Calculations on Ag3PS4 (space group Pmn21) with HSE06 yield an E_form of -0.28 eV atom⁻¹.

Calculations on CoPtO2 (space group R-3m) with r2SCAN+rVV10 yield an E_form of -1.12 eV atom⁻¹.

Calculations on GaMnRh2 (space group Fm-3m) with r²SCAN yield an E_form of -0.69 eV atom⁻¹.

Calculations on URbCl6 (space group R-3) with r2SCAN+rVV10 yield an E_form of -2.15 eV atom⁻¹.

With r²SCAN, we obtain for TbNa3Cl6 (space group R3) an E_form of -2.32 eV atom⁻¹.

Calculations on Al2SrO4 (space group I422) with r²SCAN yield an E_form of -3.08 eV atom⁻¹. Experimentally, Al2SrO4 (P21) has a formation enthalpy of -2338.9 kJ/mol (298 K).

With r2SCAN+rVV10, we obtain for InAsO4·H2O (space group P-1) an E_form of -1.47 eV atom⁻¹.

With r²SCAN, we obtain for Li2BC (space group P-6m2) an E_form of -0.31 eV atom⁻¹.

Calculations on NIO5 (space group Cm) with r2SCAN+rVV10 yield an E_form of -0.15 eV atom⁻¹.

With r²SCAN, we obtain for Rh3RuYLi (space group P63mc) an E_form of -0.36 eV atom⁻¹.

With PBEsol, we obtain for ZnPt5Mg4Ge5 (space group I-4) an E_form of -0.53 eV atom⁻¹.

Calculations on HfZnN2 (space group P3m1) with r2SCAN+rVV10 yield an E_form of -1.23 eV atom⁻¹.

Calculations on B2 RhSc (space group Pm-3m) with r²SCAN yield an E_form of -1.07 eV atom⁻¹. Experiment gives it a formation enthalpy of -189 kJ/mol.

With r²SCAN, we obtain for NaKO (space group F-43m) an E_form of -1.17 eV atom⁻¹.

Calculations on Na3BP2 (space group P21/c) with r2SCAN+rVV10 yield an E_form of -0.46 eV atom⁻¹.

With r2SCANh, we obtain for ZnLa3 (space group Pm-3m) an E_form of -0.07 eV atom⁻¹.

With r²SCAN, we obtain for half-Heusler TiRuSb (space group F-43m) an E_form of -0.54 eV atom⁻¹.

With r2SCAN+rVV10, we obtain for SiP2OF2 (space group P1) an E_form of -2.15 eV atom⁻¹.

With r²SCAN, we obtain for AlPdTh (space group P-62m) an E_form of -0.83 eV atom⁻¹.

Calculations on Ca4P2Se (space group I-42d) with r²SCAN yield an E_form of -1.63 eV atom⁻¹.

Calculations on ScMo2C3 (space group Immm) with r²SCAN yield an E_form of -0.26 eV atom⁻¹.

With r²SCAN, we obtain for BeZrP (space group P63/mmc) an E_form of -0.89 eV atom⁻¹.

With r2SCAN+rVV10, we obtain for MnBiS2Br (space group C2/m) an E_form of -0.85 eV atom⁻¹.

Calculations on Mo2NaP4H (space group P21/m) with r2SCAN+rVV10 yield an E_form of -0.44 eV atom⁻¹.

Calculations on CaBaSiO4 (space group P3m1) with r²SCAN yield an E_form of -3.25 eV atom⁻¹.

Calculations on AlNbPt2 (space group P63/mmc) with r²SCAN yield an E_form of -0.86 eV atom⁻¹.

With r²SCAN, we obtain for SrSiF6 (space group R-3m) an E_form of -3.81 eV atom⁻¹.

With HSE06, we obtain for SrMg2As2 (space group P-3m1) an E_form of -1.09 eV atom⁻¹.

With r²SCAN, we obtain for ScBH (space group R-3m) an E_form of -0.77 eV atom⁻¹.

Calculations on Ir2OsHf2Mg (space group P4/mmm) with r²SCAN yield an E_form of -0.84 eV atom⁻¹.

Calculations on Sn5Sr13Te18 (space group Cm) with r2SCAN+rVV10 yield an E_form of -1.53 eV atom⁻¹.

Calculations on Li2Pd5Pb (space group P4/mmm) with r²SCAN yield an E_form of -0.33 eV atom⁻¹.